Computed values

In6Pd2Rh (space group P-3m1, no. 164) by DFT-r2SCAN → volume per atom 21.5 Å³ per atom
Zn6Cu2Mg (space group C2/m, no. 12) by PET-OMat-S (machine-learned potential) → volume per atom 14.5 Å³ per atom
GaLaCa2N (space group Cmmm, no. 65) by DFT-PBEsol → volume per atom 23.0 Å³ per atom
SnHf6C (space group R-3, no. 148) by DFT-PBEsol → volume per atom 19.6 Å³ per atom
Sr2ZnSeO6 (space group Fm-3m) by BLYP+D3(BJ) → volume per atom 12.3 Å³ per atom
Sb2Te5 (space group C2/m, no. 12) by HSE06+D3(BJ) → volume per atom 32.1 Å³ per atom
Co2RuScC (space group P4/mmm, no. 123) by MACE-MPA-0 (machine-learned potential) → volume per atom 11.9 Å³ per atom
Cd3Mg2S3Te2 (space group R3m, no. 160) by r2SCAN+D3(BJ) → volume per atom 27.7 Å³ per atom
ScSbS3 (space group C2/m) by PET-MAD-S 1.6+D3(BJ) (machine-learned potential) → volume per atom 21.5 Å³ per atom
CuNi2Co (space group R-3m, no. 166) by DFT-PBEsol → volume per atom 10.6 Å³ per atom
W8Ti (space group I4/mmm, no. 139) by DFT-PBEsol → volume per atom 15.6 Å³ per atom
GaIn2As3 (space group Cmc21, no. 36) by PET-OMat-S (machine-learned potential) → volume per atom 27.6 Å³ per atom
NiCoCa4O6 (space group C2/m, no. 12) by rigid-ion Morse (force field) (remark: doubtful: it relaxed to a cell whose proportions differ from the given one's by over 8%) → volume per atom 12.8 Å³ per atom
pyrochlore-type scandium disilicate by WC → volume per atom 9.1 Å³ per atom; vs observed: Sc2Si2O7 (C2/m): volume 11.47 Å³/atom (diffraction)
AuNi2Zr2 (space group P4/mbm, no. 127) by DFT-r2SCAN → volume per atom 16.2 Å³ per atom
palladium disulfide (PdS2) (space group Pnnm, no. 58) by DFT-PBEsol → volume per atom 17.1 Å³ per atom; vs observed: PdS2 (Pbca): volume 18.99 Å³/atom (diffraction)
Sn2CuCoAgNi3 (space group Pm, no. 6) by PET-OMat-S (machine-learned potential) → volume per atom 14.1 Å³ per atom
GaIn8 (space group I4/mmm, no. 139) by MACE-MPA-0 (machine-learned potential) (remark: doubtful: it relaxed to a cell whose proportions differ from the given one's by over 8%) → volume per atom 26.2 Å³ per atom
molybdenum diarsenide (MoAs2) (space group C2/m, no. 12) by DFT-PBEsol → volume per atom 16.6 Å³ per atom; vs observed: MoAs2 (C2): volume 16.77 Å³/atom (diffraction)
AuK2Rb2Br2Cl (space group P2/m, no. 10) by DFT-r2SCAN → volume per atom 37.9 Å³ per atom
ordered GaP0.5Sb0.5 (space group Pmc21, no. 26) by BEEF-vdW → volume per atom 25.4 Å³ per atom
RhPd5 (space group P4/mmm) by SevenNet-l3i5 (machine-learned potential) → volume per atom 15.2 Å³ per atom
Nb3TaAs2P2 (space group Cm, no. 8) by PET-OMat-S (machine-learned potential) → volume per atom 17.0 Å³ per atom
PdZrGe (space group Cmc21, no. 36) by DFT-r2SCAN → volume per atom 17.8 Å³ per atom
Zn3Hg2S3Te2 (space group Cm, no. 8) by DFT-PBEsol → volume per atom 24.8 Å³ per atom
In3CuAu2Y2Ca (space group Amm2, no. 38) by PET-OMat-S (machine-learned potential) → volume per atom 22.7 Å³ per atom
VTaB4 (space group P6/mmm, no. 191) by r2SCAN+D3(BJ)-ATM+SOC → volume per atom 8.4 Å³ per atom
CuCsF3 (space group I4/mcm, no. 140) by PET-MAD-S 1.6 (machine-learned potential) → volume per atom 16.3 Å³ per atom
Ru3Ca2O10 (space group C2/m, no. 12) by DFT-PBEsol → volume per atom 12.3 Å³ per atom
Ni5Cu3Ru (space group Imm2, no. 44) by MACE-MPA-0 (machine-learned potential) → volume per atom 11.6 Å³ per atom
MgZn4S3Te2 (space group R3m) by DFT-r2SCAN → volume per atom 23.8 Å³ per atom
Ba4AuPTeS (space group Pm) by DFT-PBEsol → volume per atom 36.1 Å³ per atom